DFT results

crystal & space group & system & method & remark & result & experiment \\
\hline
TiTaCN & P4/mmm & - & WC & - & volume 10.3 Å³ per atom & - \\
C & Fd-3m & - & PBE+D4 & - & hole mass (harmonic mean over directions) 0.345 m_e & hole mass = 0.75 m_e (diamond, Hall effective mass) \\
monoclinic Ti$_{2}$BiNaO$_{6}$ & C2/m, No. 12 & - & PBEsol & - & volume 15.2 Å³ per atom & - \\
BaGa2O4 & Cc & - & MACE-MPA-0 (machine-learned potential) & - & volume 16.5 Å³ per atom & - \\
cubic Ti$_{2}$Co & Fm$\bar{3}$m, No. 225 & - & PBEsol & - & density of states within about 0.2 eV of the Fermi level 0.966 states/eV per atom & - \\
rhombohedral TiSi$_{3}$O$_{8}$ & R3m, No. 160 & uniaxial [1$\bar{1}$00] strain of -1.5% & PBEsol & - & volume 18.7 Å³ per atom & - \\
monoclinic Ag$_{6}$GeCrS$_{8}$ & Pm, No. 6 & - & HSE06 & - & computed smallest direct gap 1.057 eV & - \\
4H-ZnS & P6$_{3}$mc, No. 186 & +1.6% equibiaxial strain in (0001), other strain components zero & Stillinger-Weber (force field) & - & energy relative to the unstrained cell 4.894 meV/atom; mean in-plane stress, positive in tension 2.392 GPa & - \\
trigonal VTaC$_{2}$ & P3m1, No. 156 & - & PBE & - & volume 12.6 Å³ per atom & - \\
rhombohedral Ga$_{7}$PSb$_{6}$ & R3m, No. 160 & - & PBE & - & volume 28.6 Å³ per atom & - \\
tetragonal In$_{2}$CuCo & P4/mmm, No. 123 & - & PBE & not the ground state & density of states within about 0.2 eV of the Fermi level 0.387 states/eV per atom; mean Fermi velocity 6.073 10⁵ m/s; spin polarisation near the Fermi level -15.70 %; largest spin moment on one atom 0.731 μB & - \\
tetragonal SnMgSeTe & P4/mmm, No. 123 & uniaxial [110] strain of -0.75% & revTPSS & - & computed band gap 0.00 eV & - \\
wurtzite CdS & - & - & PBEsol & - & hole mass (harmonic mean over directions) 0.317 m_e; shear modulus (Hill average) 17.32 GPa; Young's modulus (Hill average) 47.52 GPa; elastic constant C11 86.04 GPa; elastic constant C12 52.72 GPa & hole mass = 0.8 m_e (300 K), shear modulus = 15 GPa (hexagonal, 293 K, polycrystal average from single-crystal data), Young's modulus = 45 GPa, C11 = 81.6 GPa (hexagonal, single crystal), C12 = 50.4 GPa (single crystal, 298 K) \\
orthorhombic Sn$_{2}$NiCu$_{5}$ & Amm2, No. 38 & under 2.5 GPa pressure & PBE & - & density of states at the Fermi level 0.383 states/eV per atom & - \\
monoclinic AlB$_{3}$N$_{3}$P & Cm, No. 8 & (001) biaxial strain, ε = +2% & PBEsol & doubtful & electron effective mass 0.84 electron masses & - \\
monoclinic SnSi$_{2}$O$_{6}$ & C2, No. 5 & +2% [100] uniaxial strain, lateral dimensions fixed & PET-OMAD-S (machine-learned potential) & - & energy relative to the unstrained cell 0.860 meV/atom; uniaxial stress, positive in tension 0.957 GPa & - \\
rhombohedral AlY$_{3}$O$_{6}$ & R3, No. 146 & +1.6% equibiaxial strain in (0001), other strain components zero & PBEsol & - & energy relative to the unstrained cell 8.066 meV/atom; mean in-plane stress, positive in tension 6.613 GPa & - \\
Pb2SbPO6 & Pmm2 & - & PBEsol & - & computed band gap 0.70 eV & - \\
orthorhombic Sn$_{2}$SSe & Pmn2$_{1}$, No. 31 & - & LAK & - & computed band gap 1.06 eV & - \\
cubic Sc$_{3}$BTl & Pm$\bar{3}$m, No. 221 & - & PBE & - & Drude plasma energy (mean over directions) 2.627 eV; resistivity times mean free path, ρλ (mean over directions) 17.86 10⁻¹⁶ Ω m²; Poisson's ratio (Hill average) 0.212; longitudinal speed of sound in a polycrystal 5.154 km/s; transverse speed of sound in a polycrystal 3.116 km/s; elastic Debye temperature 373.8 K & - \\
tetragonal Zn$_{4}$RbAs$_{3}$ & P4/mmm, No. 123 & (001) biaxial strain, ε = +0.75% & r²SCAN & - & volume 22.6 Å³ per atom & unstrained Zn4RbAs3 (P4/mmm): volume = 22.52 Å³/atom (200 K, diffraction) \\
monoclinic HfS$_{3}$ & P2$_{1}$/m, No. 11 & (001) biaxial strain, ε = +4.5% & SevenNet-l3i5+D3(BJ) (machine-learned potential) & - & energy relative to the unstrained cell 23.40 meV/atom; mean in-plane stress, positive in tension 4.027 GPa & - \\
monoclinic GeCO$_{4}$ & P2$_{1}$, No. 4 & - & HSE06@PBE & - & computed smallest direct gap 5.884 eV & - \\
hexagonal In$_{2}$CdSiO$_{6}$ & P$\bar{6}$m2, No. 187 & - & PBEsol & - & formation energy -1.59 eV per atom & - \\